At the HSE12 level, η-N2Ti3 (R-3m) (under 20 GPa) shows a cell volume per atom of 10.1 Å³/atom.

According to optPBE-vdW, SSe2Si2Te (Cm) has a cell volume per atom of 31.2 Å³/atom.

At the HSE level, Ti3Mo2Pt (P4/mmm) (at 4 GPa) shows a cell volume per atom of 15.2 Å³/atom.

According to GGA-PBEsol, Ni5V (C2/m) (uniaxially strained by +1.5% along [001]) has a cell volume per atom of 10.7 Å³/atom.

According to HSE, SeTi3 (R-3c) has a cell volume per atom of 18.3 Å³/atom.

According to GGA-PBEsol, HfPdPtSc (F-43m) has a cell volume per atom of 17.6 Å³/atom.

At the GGA-PBEsol level, SnTi2 (P63/mmc) shows a cell volume per atom of 17.7 Å³/atom. Experiment gives SnTi2 (P63/mmc) a volume of 17.81 Å³/atom (diffraction).

At the LAK level, AlGa3P4 (P-4m2) shows a cell volume per atom of 21.0 Å³/atom.

At the LDA level, rhodium (Rh) (R-3m) shows a cell volume per atom of 13.3 Å³/atom. In the lab, Rh (Fm-3m) shows a volume of 13.75 Å³/atom (diffraction).

At the HSE level, Pb4CdSTe4 (R-3m) (+3% uniaxial strain along [1-100]) shows a cell volume per atom of 31.8 Å³/atom.

At the r²SCAN level, CdSb2 (Pna21) shows a cell volume per atom of 36.0 Å³/atom.

At the LDA level, AsGaInSb (P3m1) (+0.75% (11-20) biaxial strain) shows a cell volume per atom of 28.1 Å³/atom.

At the GGA-PBEsol level, C2MoV (R3m) shows a cell volume per atom of 9.5 Å³/atom.

According to r²SCAN+rVV10, NbNiSn (F-43m) (under 4.5 GPa) has a cell volume per atom of 17.1 Å³/atom.

According to MACE-MPA-0 (machine-learned potential), B3RbS5 (P1) has a cell volume per atom of 22.6 Å³/atom.

According to MACE-MPA-0 (machine-learned potential), Al3CuSn2Y3 (P-62m) has a cell volume per atom of 22.1 Å³/atom.

According to HSE, Al2AsIn4Sb5 (P3m1) (-2% (0001) biaxial strain) has a cell volume per atom of 31.0 Å³/atom.

At the HSE level, A15 Ta3Au (Pm-3n) shows a cell volume per atom of 17.7 Å³/atom. When it is measured, the volume is 17.78 Å³/atom (diffraction).

According to r²SCAN, PdCuZnAl (F-43m) has a cell volume per atom of 13.4 Å³/atom.

At the r²SCAN+D3(BJ) level, Cu3Sn (Pm-3m) shows a cell volume per atom of 13.8 Å³/atom. Experiment gives Cu3Sn (Cmcm) a volume of 14.29 Å³/atom (293 K, diffraction).

According to rVV10, Pt5Se6Te4 (P3m1) (at 1.5 GPa) has a cell volume per atom of 22.9 Å³/atom.

According to GGA-PBEsol, barium aluminum tantalate (Ba2AlTaO6) (Fm-3m) has a cell volume per atom of 12.5 Å³/atom.

According to r²SCAN-L, molybdenum monocarbide (MoC) (P21/m) has a cell volume per atom of 11.3 Å³/atom.

At the HISS level, AsB2In3Sb4 (R3m) shows a cell volume per atom of 26.1 Å³/atom.